{"compound": "CsCl-type CaPd", "method": "mBEEF", "volume [Å³ per atom]": 22.4}
{"compound": "RbVCl3", "space_group": "P6_3/mmc", "method": "r²SCAN", "remark": "not the ground state", "lowest optical phonon at the zone centre (negative if imaginary) [cm⁻¹]": 26.21}
{"compound": "Mo4ZnAlC2", "space_group": "P-6m2", "method": "r²SCAN", "phonon-limited resistivity at 300 K [μΩ cm]": 18.8}
{"compound": "SrZnO2", "space_group": "R-3m", "system": "-1.2% equibiaxial strain in (0001)", "method": "HSE", "lattice constant a [Å]": 3.782, "lattice constant c [Å]": 18.12, "density [g/cm³]": 4.107, "mean distance to the nearest neighbour [Å]": 1.946, "shortest distance from Zn to its first shell of neighbours [Å]": 1.753, "longest distance from Zn to its first shell of neighbours [Å]": 1.753}
{"compound": "Cd2Sn2AsP3", "space_group": "C2", "method": "GW (G0W0@HSE06)", "theoretical smallest direct gap [eV]": 1.030}
{"compound": "Ca2H2BrI", "space_group": "P4mm", "system": "cell parameters taken from Sr2H2BrI", "method": "r²SCAN", "lowest optical phonon at the zone centre (negative if imaginary) [cm⁻¹]": 52.13, "mean electronic relative permittivity": 3.769, "long-wavelength refractive index (mean over directions)": 1.941, "birefringence (extraordinary less ordinary index)": -0.050}
{"compound": "Heusler ScCo2Sn", "system": "external pressure of 20 GPa", "method": "r²SCAN", "density of states within about 0.2 eV of the Fermi level [states/eV per atom]": 0.308, "mean Fermi velocity [10⁵ m/s]": 4.999, "spin polarisation near the Fermi level [%]": 72.19, "largest spin moment on one atom [μB]": 0.761, "experiment": "ScCo2Sn (Fm-3m) at ambient pressure: ordered moment = 0.55 μB (for Co, magnetization at 5 K)"}
{"compound": "CdZr2Al", "space_group": "P4/mmm", "method": "LDA", "remark": "without LO-TO splitting", "highest zone-center phonon [cm⁻¹]": 315}
{"compound": "NaLi2AgI4", "space_group": "I-42m", "method": "TPSSh", "theoretical smallest direct gap [eV]": 4.147}
{"compound": "MgSiO3 ilmenite", "method": "GGA-PBEsol", "bulk modulus [GPa]": 202, "experiment": "bulk modulus = 212 GPa (ilmenite, Brillouin scattering)"}
{"compound": "Rb3CuI2", "space_group": "Immm", "system": "+1.5% biaxial strain in the (001) plane", "method": "r²SCAN", "remark": "without LO-TO splitting", "highest zone-center phonon [cm⁻¹]": 78}
{"compound": "HgPtCl6", "space_group": "C2/m", "method": "MACE-MPA-0+D3(BJ) (machine-learned potential)", "lowest optical phonon at the zone centre (negative if imaginary) [cm⁻¹]": 15.41}
{"compound": "Sn3S2Se4", "space_group": "P-3m1", "method": "r²SCAN", "theoretical band gap [eV]": 0.93}
{"compound": "ScZrV2As2", "space_group": "I4mm", "method": "r²SCAN+SOC", "density of states within about 0.2 eV of the Fermi level [states/eV per atom]": 0.420}
{"compound": "V2AlC MAX phase", "space_group": "P6_3/mmc", "system": "-1.5% equibiaxial strain in (10-10), other strain components zero", "method": "GGA-PBEsol", "phonon-limited resistivity at 300 K [μΩ cm]": 14.6, "experiment": "unstrained V2AlC (211 MAX phase, P63/mmc): resistivity = 25 μΩ cm (300 K)"}
{"compound": "LaAg2Pt3", "space_group": "Cmmm", "system": "cell parameters taken from LaRh2Pt3", "method": "r²SCAN+SOC", "density of states within about 0.2 eV of the Fermi level [states/eV per atom]": 0.433}
{"compound": "BaScGeF", "space_group": "P4/nmm", "system": "+2% equibiaxial strain in (110), other strain components zero", "method": "HSE", "theoretical band gap [eV]": 1.30}
{"compound": "B3GaN4", "space_group": "P3m1", "method": "GFN1-xTB (tight binding)", "transverse speed of sound in a polycrystal [km/s]": 6.573, "elastic Debye temperature [K]": 1116}
{"compound": "TiHfPtSe6", "space_group": "P312", "method": "optB88-vdW", "remark": "without LO-TO splitting", "highest zone-center phonon [cm⁻¹]": 235}
{"compound": "CuInSiTe4", "space_group": "I-4", "method": "GGA-PBEsol", "remark": "doubtful", "static dielectric constant": 14.0}
{"compound": "Sr2IrGaN", "space_group": "P4/mmm", "method": "optB88-vdW", "density of states within about 0.2 eV of the Fermi level [states/eV per atom]": 0.592}
{"compound": "Ca4NPSe", "space_group": "Cmcm", "method": "r²SCAN+D4", "electron effective mass [electron masses]": 0.39}
{"compound": "rutile SnO2", "space_group": "P4_2/mnm", "system": "+1.5% equibiaxial strain in (100)", "method": "r²SCAN", "volume [Å³ per atom]": 12.2, "experiment": "unstrained SnO2 (P42/mnm): volume = 11.91 Å³/atom (diffraction)"}
{"compound": "CsBC", "space_group": "P-6m2", "method": "LDA", "density of states within about 0.2 eV of the Fermi level [states/eV per atom]": 0.084}
{"compound": "Hf2ZnN", "space_group": "P6_3/mmc", "system": "external pressure of 1.5 GPa", "method": "r²SCAN", "lowest optical phonon at the zone centre (negative if imaginary) [cm⁻¹]": 48.65}
{"compound": "Mn3PtN", "space_group": "P-4m2", "method": "SevenNet-0 (machine-learned potential)", "remark": "doubtful", "formation energy [eV per atom]": -0.32}
{"compound": "PbSiO3", "space_group": "Pm-3m", "system": "-4.5% equibiaxial strain in (001)", "method": "LDA", "volume [Å³ per atom]": 9.5, "experiment": "unstrained PbSiO3 (P2/c): volume = 14.93 Å³/atom (diffraction)"}
{"compound": "NbRh3Al2", "space_group": "P4/mmm", "system": "cell parameters taken from NbRh3Ga2", "method": "MS-PBEl", "theoretical band gap [eV]": 0.00}
{"compound": "Be2Au", "space_group": "Fd-3m", "method": "r²SCAN", "density [g/cm³]": 10.88, "mean distance to the nearest neighbour [Å]": 2.394, "lattice constant a [Å]": 6.403, "mean distance from the Au site to its 16 nearest neighbours [Å]": 2.684}
{"compound": "AlGa3PAsSb2", "space_group": "Pm", "method": "GGA-PBEsol", "bulk modulus [GPa]": 62}
{"compound": "zircon-type LaVO4", "system": "external pressure of 3 GPa", "method": "LDA", "volume [Å³ per atom]": 14.2, "experiment": "LaVO4 (P21/c) at ambient pressure: volume = 13.91 Å³/atom (diffraction)"}
{"compound": "Lu2SnN", "space_group": "R-3m", "method": "WC", "density of states within about 0.2 eV of the Fermi level [states/eV per atom]": 0.255, "mean Fermi velocity [10⁵ m/s]": 6.499}